DFT results

PBEsol run on Ga2In2PAs3 (Cm, monoclinic), (010) facet, 4.1 Å thick finished: surface energy = 0.47 J/m²
vdW-DF run on Mo4S3Se3Te2 (Pm), neutral Te vacancy (site 1 of 2), 24-atom cell, from the pure elements (remark: doubtful: it includes the strain energy of another functional's geometry) finished: E_f = 0.75 eV
r2SCAN+rVV10 run on Co9S8 (Fm-3m, cubic), Ga incorporated on the Co sublattice (6-fold site), substituted fraction x = 1/18 finished: DOS within ~0.4 eV of EF = 0.542 states/eV per atom
PBE run on ReMoS4, free-standing 2D crystal finished: DOS within ~0.4 eV of EF = 0.439 states/eV per atom
HSE06@PBE run on ilmenite-type LiNbO3 (R-3), (0001) surface, 18.9 Å film finished: valence band maximum below the vacuum level = 7.91 eV
r²SCAN run on ZnO (F-43m, cubic) finished: bulk modulus B0 = 150 GPa; vs expt.: ZnO (zincite, P63mc): bulk modulus = 138.9 GPa (polycrystal, 298 K, isothermal, 99% dense, ultrasonic interferometry)
LDA run on Fe2GeSi (P21, monoclinic) finished: DOS within ~0.2 eV of EF = 0.811 states/eV per atom, spin polarization around the Fermi energy = -74.48 %, highest spin magnetic moment among all atomic sites = 1.166 Bohr magnetons
SevenNet-l3i5+D3(BJ) (machine-learned potential) run on 3R-GaSe finished: volume per atom = 24.5 Å^3/atom; vs expt.: GaSe (P63/mmc): volume = 24.13 Å³/atom (diffraction)
r²SCAN run on Ba2CuHgS4 (P4/mmm), Se substituting for S (5-fold site), 1 in 16 finished: length of lattice vector a = 4.594 Å, length of lattice vector c = 11.18 Å, average distance from the dopant atom to the nearest neighboring atom = 2.431 Å, lattice volume change on a per-atom basis = 0.693 %
PBE+D3(BJ) run on MgCdCl4 (C2/m) finished: mean interlayer spacing ⟨d⟩ = 5.820 Å
HSE06@PBE run on MgS (P63mc, hexagonal), (10-10) facet, 3.5 Å thick finished: computed direct band gap = 2.077 eV
SevenNet-0 (machine-learned potential) run on In4GaAs5 (Imm2) (remark: without LO-TO splitting) finished: highest-frequency Γ mode without LO–TO splitting = 215 cm⁻¹; vs expt.: In0.8Ga0.2As (alloy, F-43m): highest zone-centre phonon = 250 cm⁻¹ (far-infrared reflectivity)
Stillinger-Weber (force field) run on Zn2SeS (P-4m2, tetragonal) finished: elastic stiffness c44 = 46.01 GPa, Poisson's ratio from the Hill-averaged bulk and shear moduli = 0.316, longitudinal wave speed cL in a polycrystal = 5.297 km s⁻¹, polycrystalline transverse sound velocity = 2.746 km s⁻¹, elastic-constant Debye temperature TD = 329.2 K
SevenNet-0 (machine-learned potential) run on GdN (Fm-3m, cubic) finished: volume per atom = 15.6 Å^3/atom; vs expt.: volume = 15.62 Å³/atom (diffraction)
LDA run on IrRu (P-6m2, hexagonal), (11-20) facet, 6.8 Å thick finished: work function = 4.62 eV
PBEsol run on hexagonal-diamond Ge (P63/mmc, hexagonal), (11-20) facet, d_slab = 6.0 Å, hydrogen termination finished: slab thickness between the outermost non-H nuclei = 3.922 Å, shortest distance between non-H atoms = 2.438 Å